First-principles data

Hg2PdAu2F18 (space group P-3) by r2SCAN+rVV10 -> total magnetic moment per atom 0.0 μB/atom
Fe2Co4Pt9Al (space group P4/mmm), (001) surface by r2SCAN meta-GGA (remark: perhaps lowered by a distortion) -> surface energy per unit area 2.1 J/m^2
CuZn2InO4 (space group P-3m1) by r2SCAN meta-GGA -> formation enthalpy -1.5 eV/atom
TlCu12In6Al5S24 (space group C2) by r2SCANh -> theoretical bandgap energy 1.5 eV
InSn2Te2Br (space group P2_1/m) by r2SCAN+rVV10 -> average volume per atom 31 Å³/atom
CaZrSb2 (space group R-3m), (10-14) surface by r2SCAN meta-GGA -> surface energy per unit area 0.5 J/m^2
CuIn3Se5 (space group Pm) by r2SCAN+rVV10 -> bulk modulus K 41 GPa
LaBi4CrV5W3O32 (space group P1) by r2SCAN+rVV10 -> total magnetic moment per atom 0.0 μB/atom
CrZr30TiO15N33 (space group P1), neutral N vacancy defect, N-rich by r2SCAN meta-GGA -> E_form 0.3 eV
Al5As3S3 (space group I2_12_12_1) by r2SCAN+rVV10 -> formation enthalpy -0.9 eV/atom
TiSiO4 (space group Pnma) by r2SCAN meta-GGA -> total magnetic moment per atom 0.0 μB/atom
Al4Sb3As (space group P63mc) by r2SCAN+rVV10 -> average volume per atom 27 Å³/atom
Ti2PTe2 (space group P6_3/mmc) by r2SCAN+rVV10 -> formation enthalpy -1.0 eV/atom
Si3O3N2 (space group Cmc2_1), (111) surface by r2SCAN meta-GGA -> surface energy per unit area 2.3 J/m^2
Pt3AuBi5Te3 (space group P3m1) by r2SCAN+D4 -> bulk modulus K 54 GPa
ordered RuTe1.625S0.375 (space group R3) by r2SCAN+rVV10 -> average volume per atom 21 Å³/atom
Ba2LuSi2O2Se4F3 (space group P4/mmm) by PBEsol ΔSCF, scaled to measurement -> estimated E_abs (Ce³⁺, lowest 4f→5d) 2.69 eV
Na3SiTe3 (space group P2_1/c) by HSE06 hybrid DFT -> theoretical min. direct gap 2.74 eV, theoretical band gap with SOC 2.64 eV
BaSnF6 (space group R-3) by r2SCAN meta-GGA -> total magnetic moment per atom 0.0 μB/atom
LiGeS2 (space group P-1) by HSE06 hybrid DFT -> theoretical bandgap energy 3.0 eV
TaNb2N3 (space group P-6m2), temperature: 300, doping: 20 by scattering in proportion to the density of states in r2SCAN with spin-orbit coupling -> Seebeck coefficient at room temperature and an electron concentration of 10²⁰ cm⁻³ with a scattering rate proportional to the density of states -31 uV/K, Seebeck coefficient at room temperature and a hole concentration of 10²⁰ cm⁻³ (scattering rate proportional to the DOS) -24 uV/K
Ca3V2O8 (space group Fddd) by HSE06 hybrid DFT -> theoretical min. direct gap 4.88 eV; vs experiment: Ca3V2O8 (R3c): optical gap = 3.55 eV (powder, UV-vis diffuse reflectance onset)
Sc3GeN3 (space group Cm), (001) surface by r2SCAN meta-GGA -> surface energy per unit area 0.2 J/m^2
Sc2ZrNi2CuSn3 (space group Imm2) by r2SCAN meta-GGA -> shear modulus of elasticity 58 GPa, Young's modulus of elasticity 149 GPa
AgBF4 (space group I-4) by r2SCAN meta-GGA -> formation enthalpy -2.5 eV/atom
Tl5Nb4Se8 (space group R3m) by r2SCAN+rVV10 -> average volume per atom 25 Å³/atom
MgNiIr5CdB2 (space group P2/m) by r2SCAN meta-GGA -> formation enthalpy -0.3 eV/atom
ZrGa2Ge (space group I-4m2), (112) surface by r2SCAN meta-GGA -> electron work function 4.3 eV
Ba2HfGeO6 (space group Fm-3m) by HSE06 hybrid DFT -> average volume per atom 13 Å³/atom
rock-salt ThGe by r2SCAN meta-GGA -> density 8.95 g cm⁻³, energy relative to competing phases -153 meV/atom, cohesive energy per atom 5.82 eV/atom, density of states at the Fermi energy 0.24 per eV per atom; vs experiment: density = 9.17 g/cm³ (NaCl type, X-ray)
Ca4PBr5 (space group C2/m) by r2SCAN+rVV10 -> total magnetic moment per atom 0.0 μB/atom
K2WS4 (space group Pnma), (001) surface, against: water by r2SCAN+rVV10 -> semilocal ionisation potential IP = E_vac − EV 5.18 eV, χ (semilocal DFT) 3.21 eV